First-principles data

compound & symmetry & case & functional & result & measured \\
\hline
KCuO & Cmcm, no. 63 & - & r2SCAN+D4 & mean atomic volume 21 Å³/atom & KCuO (I-4m2): volume 19.82 Å³/atom (diffraction) \\
2H-NbSe$_{2}$ & P6$_{3}$/mmc, no. 194 & (0001) plane strained biaxially by +1.5% & r2SCAN+rVV10 & DOS within ~0.2 eV of E$_{F}$ 0.981 states/eV per atom; strain energy E$_{s}$ 6.073 meV atom⁻¹; mean biaxial stress (tension positive) 2.769 GPa & - \\
AgZrZnSn & Pmmm & - & PET-MAD-S 1.6 (machine-learned potential) & E$_{f}$ -0.3 eV atom⁻¹ & - \\
LiLaTe$_{2}$ & R$\bar{3}$m, no. 166 & - & DFT (PBEsol) & elastic Debye temperature θ$_{D}$ 185.2 K & - \\